C10H20CuN2O4 (P1): theory against experiment

Volume: calculated: r2SCAN+rVV10 7.73 Å³/atom | expt.: 8.20 Å³/atom (295 K, diffraction)